Computed values

Task: estimate the PBEsol+DMFT result for Hf4PtPd in P4/mmm.
Answer: calculated band-gap energy 0.00 eV

Q: What does AM05+SOC give for Pt4NiCd in P4/mmm (remark: doubtful)?
A: The total magnetic moment per atom is 0.20 μ_B/atom.

Q: What does rev-vdW-DF2 give for Mo3VS8 in Imm2?
A: The mean atomic volume is 17.6 Å³ per atom.

Q: What does PET-OMat-S (machine-learned potential) give for TaCo2 in I4/mmm?
A: The mean atomic volume is 13.2 Å³ per atom.
Measurements on TaCo2 (Fd-3m) find a volume of 12.59 Å³/atom (diffraction).